DFT results

MgRuO4 in P2/c, #13, Na_i defect | r²SCAN (remark: with one Mg atom pushed out of its site, may include the filling of a band) | binding energy for single-Na insertion 1.78 eV | voltage for inserting one sodium atom 1.78 V
Zr3Pt3Sb4 in I-43d, #220 | r²SCAN | computed band gap E_g 0.93 eV
Th2Cu in I4/mcm, #140 | r²SCAN | crystal elongation from the Wulff construction 1 | flatness of the Wulff polyhedron 1.01 | average surface energy γ_avg of the Wulff particle 1.234 J m⁻² | formation energy of a 5 nm nanoparticle 0.164 eV atom⁻¹ | equilibrium crystal shape (ECS) sphericity Ψ 0.96
Cu2O in Pn-3m, #224 | r²SCAN | volume per atom 12.8 Å³/atom [experimental value: volume = 12.96 Å³/atom (diffraction)]
CuHg2InSe4 in I-42m, #121, V_Se[0] defect | r2SCAN+rVV10 | change in net spin moment caused by a single vacancy 0.00 μB
VOBr in Pmmn, #59 | r2SCAN+rVV10 | G 27 GPa | Young's modulus 68 GPa
Dy2Ni3Si5 in Ibam, #72 | r²SCAN | mass density 7.20 g/cm^3 | energy above the convex hull of competing phases -17 meV/atom | density of states at the Fermi level 0.24 per eV per atom
t-Na3PS4 | r²SCAN | volume per atom 21.3 Å³/atom [experimental value: volume = 21.44 Å³/atom (300 K, diffraction)]
MnGa35N36 in Cm, #8 | r²SCAN (remark: the magnetic order is undecided) | largest atomic magnetic moment 3.22 μB | saturation magnetic polarisation J_s 0.06 T | lowest energy among non-FM spin configurations, referenced to FM 0.0 meV per magnetic atom
AgCuZnSnTe4 in I-4, #82, (110) surface | r2SCAN+rVV10 | γ_surf 0.49 J m⁻²
RbIn3O5 in Pnma, #62 | r²SCAN | formation energy -1.80 eV atom⁻¹
K2Sb4S7 in C2/c, #15, V_S[0] defect | r2SCAN+rVV10 | change in net spin moment caused by a single vacancy 0.00 μB
La5Ru2 in C2/c, (100) surface | r²SCAN | work function 2.56 eV
K4SrI6 in R-3c, #167 | r2SCAN+rVV10 | K_0 13 GPa
HfFe6Ga6 in Immm, #71 | r²SCAN | crystal elongation from the Wulff construction 1.006 | flatness of the Wulff polyhedron 1.02 | area fraction of the dominant facet family in the Wulff shape 21 % | average surface energy γ_avg of the Wulff particle 1.86 J m⁻² | formation energy of a 5 nm nanoparticle -0.045 eV atom⁻¹ | equilibrium crystal shape (ECS) sphericity Ψ 0.96
La17TmSc6O36 in P1, #1 | HSE06 (remark: 4f levels left out) | computed band gap E_g 5.62 eV
ScMn2Ga5 in I4/mmm | r²SCAN | G 64 GPa | Young's modulus 154 GPa
MgZr2N3 in C2/m, #12 | r²SCAN | net magnetization 0.00 μ_B/atom
TaGe2 in Pnma | r²SCAN | volume per atom 16.8 Å³/atom [experimental value: TaGe2 (P6222): volume = 15.79 Å³/atom (diffraction)]
Heusler Co2MnSn | r²SCAN | largest atomic magnetic moment 3.41 μB | saturation magnetic polarisation J_s 1.15 T | magnitude of the spin polarization at the Fermi level 29 % | lowest energy among non-FM spin configurations, referenced to FM 100 meV per magnetic atom [experimental value: ordered moment = 3.6 μB (L2_1, for Mn); Co2MnSn (Fm-3m): saturation magnetisation = 0.993 T (298 K, effective magnetisation, includes small anisotropy contribution; 100 nm film, ferromagnetic resonance)]
NaCaYCdF8 in I-4m2, #119, (112) surface | r²SCAN | γ_surf 0.47 J m⁻²
BaPb3O4 in P-3m1, #164 | r2SCAN+rVV10 | formation energy -1.58 eV atom⁻¹
GaGeO3 in P-31m, #162 | r²SCAN | ε_STH − ε_VBM 1.07 eV | hole self-trapping energy 0.25 eV | energy level above the VBM of a hole self-trapped on O 0.00 eV
YZnAl in P6_3/mmc, #194 | r²SCAN | mass density 4.85 g/cm^3 | energy above the convex hull of competing phases 9 meV/atom | cohesive energy per atom 3.57 eV atom⁻¹ | density of states at the Fermi level 0.56 per eV per atom
ScSbTe3 in P2_1/m, #11 | r2SCAN+rVV10 | K_0 29 GPa
Li2VSiO5 in P4/nmm, #129 | r2SCAN+U | G 68 GPa | Young's modulus 169 GPa
DyMnSi in Pnma | r²SCAN (remark: 4f moments left out) | largest atomic magnetic moment 3.62 μB | saturation magnetic polarisation J_s 0.00 T | magnitude of the spin polarization at the Fermi level 0.00 % | lowest energy among non-FM spin configurations, referenced to FM -132 meV per magnetic atom [experimental value: ordered moment = 9.1 μB (for Dy, give or take 0.2, at 2 K, by neutron diffraction, on a powder)]
GdAu in Cmcm, #63, (010) surface | r²SCAN | ΔE_ads of undissociated H2O at the r²SCAN level -0.91 eV
ordered MgSe0.5S0.5 in P-4m2, #115 | a hybrid's calculation of manganese's light (HSE06 ΔSCF on r2SCAN+U's structure, scaled to measurement) | Mn²⁺ emission energy 2.207 eV
Pd3Al in Pm-3m, #221, (110) surface | r²SCAN | γ_surf 1.66 J m⁻²
SrErAuTe3 in Cmcm, #63, start: r²SCAN | G₀W₀@r2SCAN (remark: 4f levels left out) | minimum direct gap from r²SCAN-based G₀W₀ 1.87 eV | smallest vertical gap minus band gap by single-shot GW on r2SCAN orbitals 0.21 eV
Gd3LuTa12O36 in Cm, #8 | r²SCAN | volume per atom 12.5 Å³/atom